Crystal  Symmetry  Case  Method  Remark  Result  measured
Mg6Ni3RhCo2  Immm, orthorhombic  +2% biaxial strain in the (001) plane, other dimensions held  r²SCAN  -  average DOS within approximately ±0.4 eV of the Fermi level 0.679 states/eV per atom; energy relative to the unstrained structure 8.477 meV atom⁻¹; mean in-plane stress σ_∥ (positive = tensile) 4.652 GPa  -
Co2VTa3  Fmm2, orthorhombic  -  r²SCAN-L  -  average DOS within approximately ±0.4 eV of the Fermi level 1.029 states/eV per atom  -
PtPdBa8P2  C2/m, monoclinic  -  WC  -  average DOS within approximately ±0.4 eV of the Fermi level 0.762 states/eV per atom  -
Ga2SbTe3Se  Cm, monoclinic  -  GGA-PBEsol  -  average DOS within approximately ±0.4 eV of the Fermi level 0.420 states/eV per atom; highest Γ-point phonon frequency of the simulation cell 241.0 1/cm  -
Ru2Mo2W  Fmm2, orthorhombic  -  SOGGA11  -  average DOS within approximately ±0.4 eV of the Fermi level 0.898 states/eV per atom  -
FeNiPd2P2  P-4m2  -  LDA (VWN)  -  average DOS within approximately ±0.4 eV of the Fermi level 0.314 states/eV per atom  -
CuV5  P2/m, monoclinic  -  HSE12  -  average DOS within approximately ±0.4 eV of the Fermi level 0.560 states/eV per atom  -
Ru2MoCr3  R-3m, rhombohedral  -  revTPSS  -  average DOS within approximately ±0.4 eV of the Fermi level 0.809 states/eV per atom  -
ZrTa2Pd3Zn6  Imm2  -  HSE  -  average DOS within approximately ±0.4 eV of the Fermi level 0.252 states/eV per atom  -
Ir2AuZn3  P4/mmm  -  DFT-LDA  -  average DOS within approximately ±0.4 eV of the Fermi level 0.406 states/eV per atom  -
tungsten dioxide (WO2)  Fm-3m, cubic  -  optB88-vdW  -  average DOS within approximately ±0.4 eV of the Fermi level 1.308 states/eV per atom  -
AuBa  P6_3/mmc, hexagonal  -  r²SCAN+SOC  -  average DOS within approximately ±0.4 eV of the Fermi level 0.710 states/eV per atom  -
YGdMg10  C2/m, monoclinic  -  HSE  -  average DOS within approximately ±0.4 eV of the Fermi level 0.457 states/eV per atom; spin polarization ratio near the Fermi energy -1.32 %; highest Γ-point phonon frequency of the simulation cell 247.2 1/cm; largest single-site spin moment (m_max) 7.566 μB  -
Zn2NiPd3  P4/mmm, tetragonal  -  PBEsol+SOC  -  average DOS within approximately ±0.4 eV of the Fermi level 0.758 states/eV per atom; largest single-site spin moment (m_max) 0.569 μB; largest absolute orbital contribution to an atom's magnetic moment 0.092 μB  -
Ni8V3Nb  Immm, orthorhombic  -  r²SCAN  -  average DOS within approximately ±0.4 eV of the Fermi level 0.648 states/eV per atom  -
Ni10CoMn  C2/m, monoclinic  -  optB86b-vdW  -  average DOS within approximately ±0.4 eV of the Fermi level 1.299 states/eV per atom; spin polarization ratio near the Fermi energy -46.97 %; largest single-site spin moment (m_max) 3.147 μB  -
Mn8SeTe7  P3m1  on the lattice of Zn8SeTe7  GGA-PBEsol  -  average DOS within approximately ±0.4 eV of the Fermi level 0.884 states/eV per atom; spin polarization ratio near the Fermi energy -61.15 %; largest single-site spin moment (m_max) 4.268 μB  -
Ge4S2Se5Te  P3m1, trigonal  -  r²SCAN  -  average DOS within approximately ±0.4 eV of the Fermi level 0.260 states/eV per atom  -
BiIn6Ca3Sb2  C2/m, monoclinic  -  HSE  -  average DOS within approximately ±0.4 eV of the Fermi level 0.343 states/eV per atom  -
PtSnZr2Se4Te4  Cm, monoclinic  -  HSE06+D3(BJ)  -  average DOS within approximately ±0.4 eV of the Fermi level 0.080 states/eV per atom; mixing enthalpy with respect to Pm ZrPtSe2Te2 and Pm ZrSnSe2Te2 11.03 meV atom⁻¹  -
Y6Pb3O2  I4/mmm  -  GGA-PBEsol  -  average DOS within approximately ±0.4 eV of the Fermi level 0.521 states/eV per atom  -
La3Te2S  C2/m, monoclinic  -  r²SCAN  -  average DOS within approximately ±0.4 eV of the Fermi level 0.640 states/eV per atom  -
GaTl2In3Pd6  Cmmm, orthorhombic  -  r²SCAN+SOC  -  average DOS within approximately ±0.4 eV of the Fermi level 0.334 states/eV per atom  -
Ba2SrZn  Cmm2  -  WC  -  average DOS within approximately ±0.4 eV of the Fermi level 1.196 states/eV per atom  -
TaCaO3  Imma, orthorhombic  -  HSEsol  -  average DOS within approximately ±0.4 eV of the Fermi level 0.253 states/eV per atom  -
In2Rh  I4/mcm, tetragonal  -  HSE  -  average DOS within approximately ±0.4 eV of the Fermi level 0.409 states/eV per atom; highest Γ-point phonon frequency of the simulation cell 231.1 1/cm  -
Pd2NiNb3Ti6  Cmmm, orthorhombic  -  GGA-PBEsol  doubtful: it relaxed to a cell whose proportions differ from the given one's by over 8%  average DOS within approximately ±0.4 eV of the Fermi level 1.016 states/eV per atom; isotropic shear modulus μ (Hill approximation) 54.98 GPa; aggregate Young's modulus Y (VRH) 147.7 GPa; highest Γ-point phonon frequency of the simulation cell 272.4 1/cm; mixing enthalpy with respect to P4/mmm Ti2NbPd and P4/mmm Ti2NbNi 7.778 meV atom⁻¹; ν_VRH 0.344  -
ZrMn3CoCu  R3m  -  AM05  -  average DOS within approximately ±0.4 eV of the Fermi level 1.282 states/eV per atom; spin polarization ratio near the Fermi energy 3.05 %; largest single-site spin moment (m_max) 0.455 μB  -
Fe3Mn5N2  I4/mmm, tetragonal  -  r²SCAN  -  average DOS within approximately ±0.4 eV of the Fermi level 0.479 states/eV per atom; spin polarization ratio near the Fermi energy -21.62 %; highest Γ-point phonon frequency of the simulation cell 645.3 1/cm; largest single-site spin moment (m_max) 3.130 μB; mixing enthalpy with respect to Pm-3m Mn4N and Pm-3m Fe4N -82.17 meV atom⁻¹  -
Nb2W  P-3m1  -  HISS  -  average DOS within approximately ±0.4 eV of the Fermi level 0.745 states/eV per atom; highest Γ-point phonon frequency of the simulation cell 264.1 1/cm  -
V2TaHfGe2  P4mm, tetragonal  -  WC  -  average DOS within approximately ±0.4 eV of the Fermi level 0.497 states/eV per atom  -
iron vanadate (FeVO4)  F222, orthorhombic  -  r²SCAN-L  -  average DOS within approximately ±0.4 eV of the Fermi level 0.195 states/eV per atom; largest single-site spin moment (m_max) 3.652 μB  FeVO4 (P-1): ordered moment 4.51 μB (for Fe, the largest of three sites, along the ellipse's major axis, at 2 K, by neutron diffraction)